{"compound": "ScPtPd2", "space_group": "P4/mmm", "method": "WC+SOC", "DOS near E_F (about ±0.2 eV) [states/eV per atom]": 0.749, "average band velocity magnitude at E_F [10⁵ m/s]": 3.501}
{"compound": "orthorhombic AuTaTi₂", "space_group": "No. 40", "system": "fixed Ti₂VAu cell", "method": "r²SCAN", "ρ(300 K) [μΩ-cm]": 34.0}
{"compound": "monoclinic ordered Sn₀.₄Si₀.₃Ge₀.₃", "space_group": "No. 8", "method": "r2SCAN+rVV10", "formation energy [eV per atom]": 0.08}
{"compound": "HgMg3O4", "space_group": "P-4m2", "method": "GGA-PBEsol", "conduction-band effective mass [m_e]": 0.27}
{"compound": "In3P2As", "space_group": "P63mc", "method": "LDA", "formation energy [eV per atom]": -0.20}
{"compound": "cubic ZnAgYCa", "space_group": "No. 216", "method": "r2SCAN+rVV10", "V/N [Å³/atom]": 23.3}
{"compound": "orthorhombic NbHf₂VC₄", "space_group": "No. 65", "system": "fixed VTa₂NbC₄ cell", "method": "r2SCAN+SOC", "DOS near E_F (about ±0.2 eV) [states/eV per atom]": 0.363}
{"compound": "hexagonal CuHgCa₂P₂", "space_group": "No. 187", "method": "HSE", "remark": "without LO-TO splitting", "ω_max(Γ) [cm⁻¹]": 321}
{"compound": "monoclinic K₂FrI₂Br", "space_group": "No. 8", "method": "AM05", "remark": "doubtful: it includes the strain energy of another functional's geometry", "formation energy [eV per atom]": -1.59}
{"compound": "Y2Rh6BC", "space_group": "Fm-3m", "method": "r²SCAN", "remark": "without LO-TO splitting", "ω_max(Γ) [cm⁻¹]": 628}
{"compound": "MgCdZn2Se2S2", "space_group": "C2", "system": "-1.5% biaxial strain in the (001) plane", "method": "r²SCAN", "ΔE vs. the undeformed cell [meV atom⁻¹]": 2.778, "mean in-plane stress (negative in compression) [GPa]": -1.281}
{"compound": "InP", "space_group": "P4/nmm", "method": "rVV10", "V/N [Å³/atom]": 23.5, "expt.": "InP (F-43m): volume = 25.41 Å³/atom (diffraction)"}
{"compound": "monoclinic V₃NbO₁₀", "space_group": "No. 6", "method": "GGA-PBEsol", "remark": "doubtful: it includes the strain energy of another functional's geometry", "mixing enthalpy with respect to Pmmn V₂O₅ and Pmmn Nb₂O₅ [meV atom⁻¹]": 15.47}
{"compound": "rhombohedral NiCoIn₂Sb₂", "space_group": "No. 160", "system": "ε_biax = +1% in the (10-10) plane", "method": "HSE", "DOS near E_F (about ±0.2 eV) [states/eV per atom]": 0.228, "ΔE vs. the undeformed cell [meV atom⁻¹]": 1.753, "mean in-plane stress (negative in compression) [GPa]": 1.379}
{"compound": "monoclinic Pd₃CoNb₂", "space_group": "No. 5", "method": "r²SCAN", "DOS near E_F (about ±0.4 eV) [states/eV per atom]": 0.802, "VRH shear modulus G [GPa]": 64.88, "aggregate Young's modulus Y (VRH) [GPa]": 176.4, "maximum phonon frequency at Γ (simulation cell) [cm⁻¹]": 249.3, "Hill-averaged Poisson ratio": 0.360, "polycrystalline longitudinal sound velocity [km s⁻¹]": 5.319}
{"compound": "tetragonal Ni₂Pt₂Co", "space_group": "No. 107", "method": "r²SCAN", "DOS near E_F (about ±0.2 eV) [states/eV per atom]": 1.024, "spin polarization P close to the Fermi level [%]": -67.12, "max. atomic spin moment m_s [μ_B]": 2.151}